Calculated properties

SiGeO4 (space group P1), at 4 GPa by MACE-MPA-0 (machine-learned potential) => V/N 12.5 Å³/atom
LaPtSb (space group No. 186) by MACE-MPA-0 (machine-learned potential) => V/N 26.0 Å³/atom
Y5AsSb4 (space group No. 139) by MACE-MPA-0 (machine-learned potential) => V/N 29.0 Å³/atom
VMn2 (space group No. 139) by HSE12+SOC => V/N 11.2 Å³/atom
Ac4Se3STe2 (space group Cm) by GGA-PBEsol => V/N 33.8 Å³/atom
CoIrGe2Si2 (space group No. 166) by PET-OMat-S (machine-learned potential) => V/N 15.3 Å³/atom
wurtzite CdS (space group P63mc) by PET-OMat-S (machine-learned potential) => V/N 26.2 Å³/atom [observed: volume 25.12 Å³/atom (diffraction)]
Pb4SnS3Te2 (space group No. 44) by GGA-PBEsol => V/N 28.4 Å³/atom
BiSb3S4Te2 (space group Cm) by PET-OMAD-S+D3(BJ) (machine-learned potential) => V/N 25.1 Å³/atom
ScHfZr3 (space group No. 8) by vdW-DF2 => V/N 24.2 Å³/atom
K6OPo2 (space group P-3m1) by PET-MAD-S 1.6 (machine-learned potential) => V/N 34.0 Å³/atom
Ge3Si2C (space group No. 119) by GFN1-xTB (tight binding) => V/N 19.7 Å³/atom
FeSi-type RuSi (space group No. 198), +3% uniaxial strain along [001] by GGA-PBEsol => V/N 13.0 Å³/atom
Ca4SeS2Te (space group Pmmm) by r2SCAN meta-GGA => V/N 26.3 Å³/atom
K2VCl3F (space group No. 71) by DFT-LDA (remark: not the ground state) => V/N 21.4 Å³/atom
Y2PdAg (space group P4/mmm), +1% biaxial strain in the (110) plane by r2SCAN+SOC => V/N 22.8 Å³/atom
Sr2CuO4 (space group No. 139), at 4 GPa by r2SCAN+D3(BJ) => V/N 12.4 Å³/atom
RhCu2Al4 (space group Cmmm) by HSE12s+SOC => V/N 14.4 Å³/atom
Ru3As7P5 (space group No. 1) by r2SCAN+D3(BJ)-ATM => V/N 17.4 Å³/atom
Ga4P2AsSb (space group P-42m) by DFT-LDA => V/N 22.1 Å³/atom
Mo2GaC MAX phase (space group P63/mmc) by r2SCAN+rVV10 => V/N 13.1 Å³/atom
Ga4N3As (space group No. 156) by PET-OMAD-S (machine-learned potential) => V/N 13.7 Å³/atom
W (space group No. 223), -1.5% biaxial strain in the (001) plane by AM05 => V/N 15.3 Å³/atom [observed: unstrained W (Pm-3n): volume 16.42 Å³/atom (diffraction)]
Cu2InAlS4 (space group No. 121) by r2SCAN+rVV10 => V/N 19.5 Å³/atom